First-principles data

Mo6AlSi (space group P4/mmm) / PET-OMat-S (machine-learned potential) (remark: doubtful: the cell is unstable against strain in DFT) / Hill shear modulus: 31.27 GPa / Young's modulus E in the Hill approximation: 89.46 GPa / elastic stiffness constant C11: 230.8 GPa / elastic stiffness constant C12: 208.9 GPa / elastic stiffness constant C13: 200.6 GPa / elastic stiffness constant C33: 249.8 GPa
W₄C₃ (space group R-3m) / MACE-MPA-0 (machine-learned potential) / Hill shear modulus: 103.5 GPa / Young's modulus E in the Hill approximation: 279.4 GPa / elastic stiffness constant C11: 438.4 GPa / elastic stiffness constant C12: 208.7 GPa / elastic stiffness constant C13: 261.2 GPa / elastic stiffness constant C33: 471.9 GPa
lithium iodide (LiI) (space group P6₃/mmc) / r2SCAN+D3(BJ) / Hill shear modulus: 13.84 GPa / Young's modulus E in the Hill approximation: 34.64 GPa / Poisson's ratio (Hill): 0.252 / longitudinal sound speed in the polycrystalline material: 3.148 km s⁻¹ / transverse sound velocity vt of the polycrystalline aggregate: 1.813 km s⁻¹; vs experiment: LiI (Fm-3m): longitudinal speed of sound = 2.846 km/s (isotropic speed); LiI (NaCl structure, Fm-3m): Young's modulus = 27.45 GPa (polycrystal, 298 K, Voigt-Reuss-Hill average of single-crystal constants, from single-crystal elastic constants), transverse speed of sound = 1.609 km/s (polycrystal, derived from elastic constants and density, VRH average); LiI (rock salt, Fm-3m): shear modulus = 10.89 GPa (single crystal, 295 K, Hill average of single-crystal constants, ultrasonic pulse), Poisson's ratio = 0.261 (single crystal, 295 K, Hill average of single-crystal constants, ultrasonic pulse)
LaY₂O₄ (space group Cmcm) / SevenNet-0 (machine-learned potential) / Hill shear modulus: 36.08 GPa / Young's modulus E in the Hill approximation: 98.02 GPa / Poisson's ratio (Hill): 0.358 / longitudinal sound speed in the polycrystalline material: 5.244 km s⁻¹ / transverse sound velocity vt of the polycrystalline aggregate: 2.463 km s⁻¹ / θD from the mean sound velocity: 333.3 K
Ag₅Al₂ (space group P-1) / PET-OMat-S (machine-learned potential) / Hill shear modulus: 20.42 GPa / Young's modulus E in the Hill approximation: 57.09 GPa / Poisson's ratio (Hill): 0.398 / longitudinal sound speed in the polycrystalline material: 3.820 km s⁻¹ / transverse sound velocity vt of the polycrystalline aggregate: 1.574 km s⁻¹ / θD from the mean sound velocity: 205.9 K
CaGa₂GeO₆ (space group R-3) / PBEsol / Hill shear modulus: 64.92 GPa / Young's modulus E in the Hill approximation: 165.3 GPa / elastic stiffness constant C11: 306.6 GPa / elastic stiffness constant C12: 107.2 GPa / elastic stiffness constant C13: 46.11 GPa
RuCrSb₂ (space group Pmc2₁) / SevenNet-0 (machine-learned potential) / Hill shear modulus: 29.52 GPa / Young's modulus E in the Hill approximation: 79.12 GPa / Poisson's ratio (Hill): 0.340 / longitudinal sound speed in the polycrystalline material: 3.727 km s⁻¹ / transverse sound velocity vt of the polycrystalline aggregate: 1.834 km s⁻¹ / θD from the mean sound velocity: 230.8 K
Ca₂CdAsSb (space group Cmc2₁) / PET-OMat-S (machine-learned potential) / Hill shear modulus: 20.87 GPa / Young's modulus E in the Hill approximation: 52.61 GPa / Poisson's ratio (Hill): 0.261 / longitudinal sound speed in the polycrystalline material: 3.760 km s⁻¹ / transverse sound velocity vt of the polycrystalline aggregate: 2.140 km s⁻¹ / θD from the mean sound velocity: 232.2 K
Y₂Zn₂In (space group P4/mbm) / PET-OMat-S (machine-learned potential) / Hill shear modulus: 39.70 GPa / Young's modulus E in the Hill approximation: 98.26 GPa / elastic stiffness constant C11: 113.8 GPa / elastic stiffness constant C12: 37.15 GPa / elastic stiffness constant C13: 41.36 GPa / elastic stiffness constant C33: 95.51 GPa
MoFe₃B₄ (space group Cc) / MACE-MPA-0 (machine-learned potential) / Hill shear modulus: 131.7 GPa / Young's modulus E in the Hill approximation: 334.8 GPa / Γ-point frequency of the computational cell's topmost phonon branch: 754.6 cm^-1 / energy relative to the Pm ordering: 0.999 meV/atom / Poisson's ratio (Hill): 0.271 / longitudinal sound speed in the polycrystalline material: 7.485 km s⁻¹
trilithium vanadate (Li₃VO₄) (space group I-42m) / PBEsol / Hill shear modulus: 35.81 GPa / Young's modulus E in the Hill approximation: 91.52 GPa / elastic stiffness constant C11: 101.6 GPa / elastic stiffness constant C12: 49.49 GPa / elastic stiffness constant C13: 54.98 GPa
SnGe2O6 (space group P-31m) / PBEsol / Hill shear modulus: 114.8 GPa / Young's modulus E in the Hill approximation: 291.8 GPa / elastic stiffness constant C11: 386.9 GPa / elastic stiffness constant C12: 156.9 GPa / elastic stiffness constant C13: 135.7 GPa
Y4Ru4Ga (space group C2/m), on the lattice of Y4Co4Ga / SevenNet-0 (machine-learned potential) / Hill shear modulus: 22.06 GPa / Young's modulus E in the Hill approximation: 62.98 GPa / Poisson's ratio (Hill): 0.427 / longitudinal sound speed in the polycrystalline material: 4.676 km s⁻¹ / transverse sound velocity vt of the polycrystalline aggregate: 1.665 km s⁻¹ / θD from the mean sound velocity: 210.2 K
Ca₂InSbO₆ (space group R3) / SevenNet-0+D3(BJ) (machine-learned potential) / Hill shear modulus: 59.56 GPa / Young's modulus E in the Hill approximation: 155.4 GPa / elastic stiffness constant C11: 252.2 GPa / elastic stiffness constant C12: 124.7 GPa / elastic stiffness constant C13: 88.44 GPa / elastic stiffness constant C33: 148.1 GPa
Cs2S5 (space group C2/m) / r²SCAN / Hill shear modulus: 9.85 GPa / Young's modulus E in the Hill approximation: 25.41 GPa / Poisson's ratio (Hill): 0.290 / longitudinal sound speed in the polycrystalline material: 3.156 km s⁻¹ / transverse sound velocity vt of the polycrystalline aggregate: 1.717 km s⁻¹
Ni₄Cu₃ (space group I4/mmm) / EAM (force field) / Hill shear modulus: 66.66 GPa / Young's modulus E in the Hill approximation: 176.3 GPa / elastic stiffness constant C11: 276.1 GPa / elastic stiffness constant C12: 78.53 GPa / elastic stiffness constant C13: 142.3 GPa / elastic stiffness constant C33: 212.4 GPa
ordered GaAs₀.₇₅Sb₀.₂₅ (space group P-4m2), lattice parameters set to In₄As₃Sb values / r²SCAN / Hill shear modulus: 28.33 GPa / Young's modulus E in the Hill approximation: 56.67 GPa / elastic stiffness constant C11: 57.54 GPa / elastic stiffness constant C12: -3.23 GPa / elastic stiffness constant C13: 2.36 GPa / elastic stiffness constant C33: 52.00 GPa
HgMn₆S₇ (space group I-4m2) / MACE-MPA-0 (machine-learned potential) / Hill shear modulus: 9.51 GPa / Young's modulus E in the Hill approximation: 26.15 GPa / elastic stiffness constant C11: 53.79 GPa / elastic stiffness constant C12: 21.54 GPa / elastic stiffness constant C13: 31.32 GPa / elastic stiffness constant C33: 37.97 GPa
ordered AlP₀.₅As₀.₅ (space group P4/mmm) / PET-MAD-S 1.6 (machine-learned potential) / Hill shear modulus: 59.36 GPa / Young's modulus E in the Hill approximation: 147.4 GPa / elastic stiffness constant C11: 171.5 GPa / elastic stiffness constant C12: 63.25 GPa / elastic stiffness constant C13: 49.33 GPa / elastic stiffness constant C33: 189.0 GPa
Na₂MnF₆ (space group P-31m) / PET-OMat-S (machine-learned potential) / Hill shear modulus: 25.00 GPa / Young's modulus E in the Hill approximation: 63.14 GPa / Poisson's ratio (Hill): 0.263 / longitudinal sound speed in the polycrystalline material: 5.066 km s⁻¹ / transverse sound velocity vt of the polycrystalline aggregate: 2.874 km s⁻¹ / θD from the mean sound velocity: 403.6 K
Ni5PdGe3 (space group Amm2) / MACE-MPA-0 (machine-learned potential) (remark: doubtful: it relaxed to a cell whose proportions differ from the given one's by over 8%) / Hill shear modulus: 41.59 GPa / Young's modulus E in the Hill approximation: 114.2 GPa / Poisson's ratio (Hill): 0.373 / longitudinal sound speed in the polycrystalline material: 4.818 km s⁻¹ / transverse sound velocity vt of the polycrystalline aggregate: 2.164 km s⁻¹ / θD from the mean sound velocity: 310.4 K
Ti₂FeNi₉ (space group P4/mmm) / MACE-MPA-0 (machine-learned potential) / Hill shear modulus: 98.66 GPa / Young's modulus E in the Hill approximation: 254.5 GPa / elastic stiffness constant C11: 296.5 GPa / elastic stiffness constant C12: 153.2 GPa / elastic stiffness constant C13: 155.8 GPa / elastic stiffness constant C33: 293.1 GPa
Fe6CoPt2Ni3 (space group P4mm) / PET-OMat-S (machine-learned potential) / Hill shear modulus: 83.26 GPa / Young's modulus E in the Hill approximation: 215.9 GPa / elastic stiffness constant C11: 307.3 GPa / elastic stiffness constant C12: 60.94 GPa / elastic stiffness constant C13: 153.5 GPa / elastic stiffness constant C33: 242.2 GPa
ZrCd₃ (space group Pm-3m) / MACE-MPA-0 (machine-learned potential) / Hill shear modulus: 41.32 GPa / Young's modulus E in the Hill approximation: 103.5 GPa / elastic stiffness constant C11: 105.2 GPa / elastic stiffness constant C12: 51.64 GPa / elastic stiffness constant C44: 55.24 GPa / Poisson's ratio (Hill): 0.252
AuSnSb (space group P3m1) / PET-OMAD-S (machine-learned potential) / Hill shear modulus: 10.24 GPa / Young's modulus E in the Hill approximation: 28.99 GPa / ΔE (vs. P-43m phase): -26.27 meV/atom / Poisson's ratio (Hill): 0.415 / longitudinal sound speed in the polycrystalline material: 2.666 km s⁻¹ / transverse sound velocity vt of the polycrystalline aggregate: 1.016 km s⁻¹
LuCr₂AlO₆ (space group R3), lattice parameters set to ScCr₂AlO₆ values / HSEsol / Hill shear modulus: 114.7 GPa / Young's modulus E in the Hill approximation: 301.0 GPa / elastic stiffness constant C11: 434.0 GPa / elastic stiffness constant C12: 228.3 GPa / elastic stiffness constant C13: 187.6 GPa / elastic stiffness constant C33: 355.7 GPa
RuCo₆ (space group C2/m) / MACE-MPA-0 (machine-learned potential) / Hill shear modulus: 106.2 GPa / Young's modulus E in the Hill approximation: 270.5 GPa / Poisson's ratio (Hill): 0.273 / longitudinal sound speed in the polycrystalline material: 6.008 km s⁻¹ / transverse sound velocity vt of the polycrystalline aggregate: 3.355 km s⁻¹ / θD from the mean sound velocity: 493.6 K
ordered In₀.₅Al₀.₅P₀.₅Sb₀.₅ (space group Pmc2₁) / PBEsol / Hill shear modulus: 29.31 GPa / Young's modulus E in the Hill approximation: 75.58 GPa / Poisson's ratio (Hill): 0.289 / estimated Vickers hardness (empirical correlation): 4.426 GPa / longitudinal sound speed in the polycrystalline material: 4.659 km s⁻¹
Ti₄VGa₃ (space group I4/mmm) / r²SCAN / Hill shear modulus: 56.34 GPa / Young's modulus E in the Hill approximation: 148.5 GPa / elastic stiffness constant C11: 241.7 GPa / elastic stiffness constant C12: 42.77 GPa / elastic stiffness constant C13: 122.7 GPa / elastic stiffness constant C33: 166.0 GPa
Ba₂SrFeO₆ (space group Fm-3m) / PET-OMat-S (machine-learned potential) / Hill shear modulus: 42.59 GPa / Young's modulus E in the Hill approximation: 111.6 GPa / elastic stiffness constant C11: 197.5 GPa / elastic stiffness constant C12: 47.98 GPa / elastic stiffness constant C44: 28.68 GPa / Poisson's ratio (Hill): 0.310
MgYRh₂Ge₂ (space group P-3m1) / MACE-MPA-0 (machine-learned potential) / Hill shear modulus: 51.96 GPa / Young's modulus E in the Hill approximation: 132.9 GPa / elastic stiffness constant C11: 189.8 GPa / elastic stiffness constant C12: 73.90 GPa / elastic stiffness constant C13: 55.39 GPa / elastic stiffness constant C33: 159.6 GPa
Ti₂Co₂Cu₂PbAl (space group P-4m2) / SevenNet-l3i5 (machine-learned potential) / Hill shear modulus: 32.70 GPa / Young's modulus E in the Hill approximation: 90.67 GPa / elastic stiffness constant C11: 188.7 GPa / elastic stiffness constant C12: 74.82 GPa / elastic stiffness constant C13: 128.0 GPa / elastic stiffness constant C33: 167.4 GPa